zinc-blende InP (space group F4̄3m, cubic) by HSE06 -> calculated Eg 1.2 eV [experiment: band gap 1.34 eV (zincblende, 300 K, direct)]
PbO, two-dimensional structure, -3% uniaxial strain in its plane, at right angles to a shortest lattice vector by HSE06@PBE -> calculated Eg 3.6 eV
gamma-Si₃N₄ by PBE0 -> calculated Eg 5.4 eV [experiment: band gap 4.85 eV (powder, soft X-ray emission and absorption)]
ordered W₀.₅Mo₀.₅N (space group P3̄m1, trigonal), at 16 GPa by PBE -> calculated Eg 0.0 eV
MgSb2 (space group P21/m) by PBE -> calculated Eg 0.0 eV
Cd2SSe (space group P63mc) by PBEsol0 -> calculated Eg 2.0 eV
Ba₂InSbSe₅ (space group Cmc2₁, orthorhombic), +1.5% biaxial strain in the (001) plane by LDA -> calculated Eg 0.6 eV [experiment: unstrained Ba2InSbSe5 (Cmc21): band gap 1.92 eV (powder)]
InGa₂P₃ (space group Cmc2₁, orthorhombic), +1% uniaxial strain along [100] by HSE06@PBE -> calculated Eg 1.8 eV
CeMo₂CSi₂ (space group P4/mmm, tetragonal) by r²SCAN -> calculated Eg 0.0 eV [experiment: band gap 0 eV (a metal, no gap)]
Sr₃V₂O₈ (space group R3̄m, rhombohedral), +1.2% uniaxial strain along [0001] by HSE06 -> calculated Eg 5.2 eV [experiment: unstrained Sr3V2O8 (rhombohedral, R-3m): optical gap 3.85 eV (fundamental absorption boundary, optical absorption)]
WMo₂ReS₈ (space group Pmm2, orthorhombic) by LDA -> calculated Eg 0.0 eV
TaWNi₆ (space group P6̄m2, hexagonal), -2.4% biaxial strain in the (0001) plane by LAK -> calculated Eg 0.0 eV